DFT results

Within optB86b-vdW, SrPdO$_3$ (P6$_3$/mmc) (at the lattice parameters of BaPdO$_3$) is found to have a calculated VBM–CBM gap of 1.47 eV.
InSnCrCl$_6$ (P3) (under +1.5% shear between [1$\bar{1}$00] and [11$\bar{2}$0]) was studied in PBEsol+DMFT, where its largest persistent d-electron local moment in the paramagnet equals 3.035 μB and its largest instantaneous d-shell magnetic moment equals 3.193 μB.
Within r2SCAN, SrRu2O6 (P63/mcm) is found to have a calculated VBM–CBM gap of 0.00 eV. In experiments on SrRu2O6 (P-31m), the band gap is 0.4 eV (single crystal, 10 K, Ru L3 RIXS).
Within vdW-DF2, ZrRu$_2$N (P4/nmm) is found to have a near-Fermi-level density of states (DOS, window half-width ≈ 0.2 eV) of 0.958 states/eV per atom, a degree of spin polarisation around E$_F$ of 22.21 % and a maximum local spin moment of 0.582 μB.
FeCo10Ni (Pmm2) was studied in HSE06 (remark: doubtful: the cell isn't fully relaxed), where its magnetic moment per atom equals 1.97 μB/atom.
Within SCAN, BeO (P4$_2$/mnm) ((100) plane strained biaxially by +1%) is found to have a harmonic mean of the directional hole effective masses of 1.214 m₀, an optical transition energy (median) of 15.09 eV, a strain-induced change in total energy of 1.684 meV per atom and a mean biaxial stress (tension positive) of 4.470 GPa.
Within optB88-vdW, Ta$_2$Nb$_2$Ru$_5$ (Immm) is found to have a calculated VBM–CBM gap of 0.00 eV.
Pd2Cu3 (I4/mmm) was studied in r2SCAN, where its density equals 10.37 g/cm^3, its mean nearest-neighbor separation equals 2.538 Å, its unit cell dimension a equals 2.986 Å, its unit-cell edge length c equals 14.49 Å and its avg. NN distance at the Pd site (14 neighbors) equals 2.742 Å.
LiPt$_2$ (Fd$\bar{3}$m) was studied in PBEsol, where its volume per atom equals 16.5 Å³ per atom. When LiPt2 (Fd-3m) is measured, the volume is 18.29 Å³/atom (diffraction).
MoRu$_5$CoAl$_5$ (I$\bar{4}$m2) was studied in rev-vdW-DF2 (remark: doubtful: it includes the strain energy of another functional's geometry), where its ΔH$_f$ equals -0.56 eV/atom.
Within HSE06, FeOI (P2/c) is found to have a calculated VBM–CBM gap of 1.27 eV.
CsAlAsH (P3m1) ((0001) plane strained biaxially by +0.8%) was studied in HSE06, where its volume per atom equals 25.1 Å³ per atom.
Within HSE06, the Ce-Pd-Al-In compound CePd2Al3In5 (Cm) (under biaxial strain of +3% in the (100) plane, other dimensions fixed) is found to have a calculated VBM–CBM gap of 0.00 eV.
CdHg$_3$Mg$_4$S$_2$Se$_6$ (Cm) (+1% [010] uniaxial strain) was studied in r2SCAN-L, where its calculated lowest direct band-gap energy E$_{dir}$ equals 0.567 eV.
Within PET-OMAD-S (machine-learned potential), Mg3PtPd8 (R-3m) is found to have a volume per atom of 16.7 Å³ per atom.
YCo$_3$ (R$\bar{3}$m) (+2.4% uniaxial deformation along [0001], cell otherwise fixed) was studied in PBEsol, where its mean nearest-neighbor separation equals 2.536 Å, its shortest Co–neighbor distance in the first coordination shell equals 2.421 Å and its maximum distance from Co to its first-shell neighbors equals 2.547 Å.
Within r2SCAN+D3(BJ), C$_{10}$H$_{10}$O$_4$S$_2$ (P$\bar{1}$) is found to have a ΔH$_f$ of -0.40 eV/atom.
Within r2SCAN, Ni$_6$SiGe (R$\bar{3}$m) (+1.5% uniaxial deformation along [0001], cell otherwise fixed) is found to have a near-Fermi-level density of states (DOS, window half-width ≈ 0.4 eV) of 0.643 states/eV per atom, a strain-induced change in total energy of 2.833 meV per atom and a stress along the uniaxial loading direction (positive for tension) of 5.600 GPa.
Ta2Mo4C3 (C2/m) (C2/m order with 50% unlike pairs) was studied in PET-OMat-S (machine-learned potential) (remark: without LO-TO splitting), where its highest Γ-point phonon frequency equals 670 cm^-1.
CsClF$_6$ (R$\bar{3}$m) was studied in SevenNet-0 (machine-learned potential), where its elastic stiffness coefficient c$_{44}$ equals 3.44 GPa, its polycrystalline Poisson's ratio ν (Hill average) equals 0.340, its speed of sound (longitudinal, polycrystalline) equals 2.652 km s⁻¹, its S-wave velocity of the polycrystalline material equals 1.307 km s⁻¹ and its θ$_D$ from the mean sound velocity equals 161.2 K.
ZnIn$_2$Se$_4$ (R3m) was studied in SevenNet-0+D3(BJ) (machine-learned potential), where its elastic stiffness coefficient c$_{44}$ equals 4.33 GPa and its polycrystalline Poisson's ratio ν (Hill average) equals 0.392.
Ag$_2$CaCl$_4$ (C2/m) was studied in PBEsol, where its lowest ω$_{opt}$(Γ) (< 0 if imaginary) equals 31.77 cm^-1, its average ε$_∞$ equals 3.632 and its polarization-averaged long-wavelength refractive index equals 1.906.
Within SG4, PdAuCu$_3$ (C2/c) is found to have a near-Fermi-level density of states (DOS, window half-width ≈ 0.2 eV) of 0.314 states/eV per atom.
Within PBEsol+SOC, SrMnCl4 (P2/m) (spins parallel) is found to have a magnetic moment per atom of 0.83 μB/atom.